L12 TiNi3 in Pm-3m | HSE06 | mean atomic volume: 11 Å3/atom [expt.: TiNi3 (P63/mmc): volume = 11.67 Å³/atom (diffraction)]
ReMoS3Te in P3m1 | r²SCAN+D3(BJ) | wavenumber of the lowest-lying optical phonon at the Brillouin zone centre (negative if imaginary): 25.77 cm-1
MgMn3SeSTe2 in Pm, at the lattice parameters of MgCd3SeSTe2 | HSE06 | highest spin moment of any atom: 4.567 μ_B
Na4BaSr3As4 in P-43m | r2SCAN | formation energy: -1.0 eV atom⁻¹
ZnCdH2O2F2 in Pm | r²SCAN+D3(BJ)-ATM | harmonic average of the effective mass of holes over crystal directions: 1.630 mₑ
In2AgSn2 in P3m1 | LAK | DOS near EF (about ±0.2 eV): 0.444 states/eV per atom
Na2PbHgCl6 in R3, +0.75% [1-100] uniaxial strain | MACE-MPA-0 (machine-learned potential) | energy relative to the unstrained structure: 0.090 meV atom⁻¹ | σ_uniaxial (tensile > 0): 0.135 GPa
Sr2Pb in Fm-3m | PET-OMat-S (machine-learned potential) | wavenumber of the lowest-lying optical phonon at the Brillouin zone centre (negative if imaginary): 85.19 cm-1 | orientation-averaged phonon thermal conductivity at 300 K: 2.144 W m⁻¹ K⁻¹ | isotropic average of the lattice thermal conductivity tensor at 300 K in the absence of isotopic disorder: 2.149 W m⁻¹ K⁻¹